trigonal ScCu2InO4 (space group No. 164) by r2SCAN+D3(BJ) → volume 13.0 Å³ per atom
orthorhombic TaSbO5 (space group No. 51) by MACE-MPA-0 (machine-learned potential) → volume 14.3 Å³ per atom
monoclinic Co3RuSiGe (space group No. 6) by SevenNet-0 (machine-learned potential) → volume 12.0 Å³ per atom
In3GaO6 (space group R3) by PET-OMat-S+D3(BJ) (machine-learned potential) → volume 12.2 Å³ per atom
monoclinic PtCoNi2Si8 (space group No. 8) by DFT (PBE) → volume 13.9 Å³ per atom
orthorhombic ordered In0.5Ga0.5As (space group No. 31) by CHGNet 0.3.0 (machine-learned potential) → volume 26.7 Å³ per atom
cubic BaTaO3 (space group No. 221) by DFT-LDA → volume 13.2 Å³ per atom
monoclinic TiSi2O6 (space group No. 5) by DFT (PBE) → volume 15.1 Å³ per atom
hexagonal ordered Si0.5Ge0.5 (space group No. 187) by DFT (PBEsol) → volume 21.2 Å³ per atom
O3-NaVS2 (space group R-3m) by MACE-MPA-0 (machine-learned potential) → volume 18.0 Å³ per atom [experimental value: NaVS2 (R3m): volume 16.98 Å³/atom (diffraction)]
cubic Y3TlZnP4 (space group No. 215), external pressure of 1 GPa by r2SCAN meta-GGA → volume 29.5 Å³ per atom
rhombohedral BiSbSe2Te (space group No. 160), +1.5% isotropic strain within the (0001) plane by revPBE+D3 → volume 29.9 Å³ per atom
rhombohedral ordered PbS0.5Se0.5 (space group No. 166), +4.5% isotropic strain within the (0001) plane by TPSS → volume 29.0 Å³ per atom
monoclinic Cu2FeF5 (space group No. 15) by PBE+U → volume 12.7 Å³ per atom
tetragonal ordered Ga0.4Al0.6As (space group No. 119), external pressure of 6 GPa by GFN1-xTB (tight binding) → volume 20.9 Å³ per atom
orthorhombic ordered Ta0.5Nb0.5N (space group No. 44), -1.5% isotropic strain within the (001) plane by PET-MAD-S 1.6 (machine-learned potential) → volume 10.6 Å³ per atom